Calculations on Cd3Hg2S5 (space group R3m) (-2% uniaxial strain along [0001]) with Stillinger-Weber (force field) yield a minimum optical phonon frequency ω_min at the Γ point (imaginary modes negative) of 40.78 1/cm. Calculations on ordered Mg₀.₂₅Cd₀.₂₅Zn₀.₅O (space group Amm2, no. 38) with r2SCAN yield a directionally averaged hole effective mass (harmonic mean) of 0.675 m_0. With PBEsol, we obtain for Mg₃ScGaO₆ (space group R3m, no. 160) a C13 of 96.63 GPa, a C33 of 230.0 GPa, a C44 of 55.74 GPa, a ν_VRH of 0.325, a longitudinal sound velocity vl (polycrystalline) of 7.778 km s⁻¹ and a shear sound speed (polycrystalline) of 3.962 km s⁻¹. Calculations on ZrNi2Si2 (space group I4/mmm) (+2.4% biaxial strain in the (001) plane) with HSE06 yield a minimum optical phonon frequency ω_min at the Γ point (imaginary modes negative) of 160.7 1/cm. With AM05, we obtain for L10 MnNi a net magnetization of 0.00 μ_B/atom. Calculations on MoW3C4 (space group Cm) with PET-OMat-S (machine-learned potential) yield a shear modulus (VRH average) of 114.9 GPa, an isotropic Young's modulus in the Voigt–Reuss–Hill (VRH) scheme of 286.6 GPa, a highest Γ-point phonon frequency of the simulation cell of 643.5 1/cm, an energy of mixing ΔE_mix (reference states: WC and MoC, both in space group Cmcm) of -5.070 meV atom⁻¹, a ν_VRH of 0.247 and a longitudinal sound velocity vl (polycrystalline) of 5.229 km s⁻¹. With PET-OMat-S (machine-learned potential), we obtain for ZnGa2SnN4 (space group I-42m) a minimum optical phonon frequency ω_min at the Γ point (imaginary modes negative) of 157.5 1/cm. Calculations on SrCoSi6 (space group P4/mmm) with PET-OMat-S (machine-learned potential) (remark: without LO-TO splitting) yield a top zone-centre optical mode of 436 1/cm. Experimentally, Al2S3 (α, P61) has a band gap of 4.1 eV (300 K). Calculations on Al₂S₃ (space group Cc, no. 9) with r2SCAN yield a calculated band gap Eg of 3.42 eV. Calculations on NbRuSi₂ (space group P4/nmm, no. 129) with optB86b-vdW (remark: doubtful: it includes the strain energy of another functional's geometry) yield a formation energy from the elements of -0.36 eV per atom. With LDA, we obtain for ReAlSn (space group I4mm, no. 107) an atomic volume of 16.0 Å³/atom. With r2SCAN, we obtain for BeZn₃STe₃ (space group R3m, no. 160) a minimum optical phonon frequency ω_min at the Γ point (imaginary modes negative) of 38.40 1/cm. With PBEsol, we obtain for Rh₂CuV (space group Fm3̄m, no. 225) a formation energy from the elements of -0.27 eV per atom. With HSE06, we obtain for LaMg₂Cu₂ (space group I4/mmm, no. 139) a minimum optical phonon frequency ω_min at the Γ point (imaginary modes negative) of 100.9 1/cm. Experiment gives H4NF (P63mc) a highest zone-centre phonon of 2876 cm⁻¹ (powder, Raman spectroscopy). With PBEsol, we obtain for H4NF (space group P63mc) (remark: without LO-TO splitting) a top zone-centre optical mode of 3055 1/cm. Experimentally, ZnTe (sphalerite, F-43m) has a band gap of 2.25 eV (at Γ). With TASK, we obtain for ZnTe (space group C2/m, no. 12) a calculated band gap Eg of 1.88 eV. Calculations on NaLiO (space group Cmmm, no. 65) with HISS yield a calculated band gap Eg of 3.89 eV. Calculations on MgPb₄TeS₃Se (space group Cm, no. 8) with PBEsol yield a longitudinal sound velocity vl (polycrystalline) of 3.466 km s⁻¹, a shear sound speed (polycrystalline) of 1.938 km s⁻¹ and a Debye temperature from elastic constants of 216.3 K. Calculations on La₂NiSi (space group R3m, no. 160) with LDA yield a mean density of states in a window of roughly ±0.2 eV centred on EF of 0.838 states/eV per atom and an avg. Fermi velocity vF of 2.979 10⁵ m/s. Calculations on ordered Cs₀.₅Rb₀.₅TlHgS₂ (space group P2, no. 3) with r2SCAN+rVV10 (remark: doubtful: it relaxed to a cell whose proportions differ from the given one's by over 8%) yield a CBM effective mass of 0.39 m_0. Calculations on ordered PbGe₀.₅Si₂.₅ (space group P3m1, no. 156) with HSE06 yield a mean density of states in a window of roughly ±0.2 eV centred on EF of 0.088 states/eV per atom. In experiments on CdS (F-43m), the highest zone-centre phonon is 246 cm⁻¹ (film, 4.1 nm, 100 K, in situ resonant Raman). With optB86b-vdW, we obtain for wurtzite CdS (remark: without LO-TO splitting) a top zone-centre optical mode of 290 1/cm. Calculations on ordered Sn₀.₂Si₀.₈ (space group C2/m, no. 12) with LDA yield an atomic volume of 22.3 Å³/atom. Measurements on unstrained Ni3Al (L12, Pm-3m) find a saturation moment per atom of 0.0575 μB. Calculations on gamma′-Ni₃Al (space group Pm3̄m, no. 221) (+0.8% (001) biaxial strain) with MS0 yield a net magnetization of 0.25 μ_B/atom.